DFT results

| Formula | Space group | System | Functional | Remark | Result | observed |
|---|---|---|---|---|---|---|
| Mo₂AlCu | Pmm2, No. 25 | P = 8 GPa | PBE | - | electronic density of states at the Fermi level N(E_F) 0.636 states/eV per atom; ⟨v_F⟩ 3.600 10⁵ m/s | - |
| wurtzite silicon carbide | - | [112̄0] axis strained uniaxially by -1.5% | PBEsol | - | elastic strain energy 3.579 meV per atom; uniaxial stress σ (positive in tension) -7.399 GPa | - |
| Cd₃ZnSe₄ | Cm, No. 8 | (010) biaxial strain, ε_∥ = +2%, ε_⊥ = 0 | Stillinger-Weber (force field) | - | elastic strain energy 8.789 meV per atom; mean in-plane stress σ_∥ (positive = tensile) 2.584 GPa | - |
| In₃AlP₄ | Amm2, No. 38 | +2% strain along [010], no Poisson relaxation | HSE06@PBE | - | theoretical smallest valence-to-conduction band gap at the same k-point 1.448 eV | In3AlP4 (alloy, P63mc): band gap 2.05 eV (nanostructure, 300 K, cathodoluminescence) |
| Sn₃GeSi₂N₈ | Pm, No. 6 | ε_biax = +0.8% in the (010) plane | PBE0@PBE | - | theoretical band-gap energy 3.01 eV | - |
| Ga3AlAs4 | Cc | - | PBEsol | - | ρ_calc 4.835 g/cm^3; ⟨d_NN⟩ 2.459 Å; a-axis length 8.020 Å; cell length b 13.89 Å; unit-cell edge length c 7.728 Å; interaxial angle β in the conventional cell 121.3 deg | - |
| MgAl₂ZrO₆ | P4/mmm, No. 123 | - | SCAN | doubtful: it includes the strain energy of another functional's geometry | formation energy per atom -3.04 eV per atom | - |
| Ba₂ZrTiO₆ | P4/mmm, No. 123 | +2.4% strain along [001], no Poisson relaxation | PBEsol | - | theoretical band-gap energy 1.78 eV | unstrained Ba2ZrTiO6 (alloy, Pm-3m): band gap 3.3 eV (diffuse reflectance) |
| Li₄CaCdGe₂ | R3̄m, No. 166 | ε_biax = -1% in the (0001) plane | PBE | - | mean atomic volume 17.9 Å^3/atom | - |
| ZrPtSi₂ | Pmn2₁, No. 31 | ε_biax = -3% in the (001) plane | PBEsol | - | a-axis length 3.942 Å; cell length b 5.578 Å; unit-cell edge length c 5.492 Å; ρ_calc 9.417 g/cm^3; ⟨d_NN⟩ 2.518 Å; d_min(Zr–first shell) 2.703 Å | - |
| Co₂OS | P6̄m2, No. 187 | - | PET-OMat-S (machine-learned potential) | without LO-TO splitting | ω_max(Γ) 360 cm⁻¹ | - |
| rock-salt scandium nitride | Fm3̄m, No. 225 | - | PBE | without LO-TO splitting | ω_max(Γ) 289 cm⁻¹ | ScN (Fm-3m): highest zone-centre phonon 340.7 cm⁻¹ (film, spectroscopic ellipsometry) |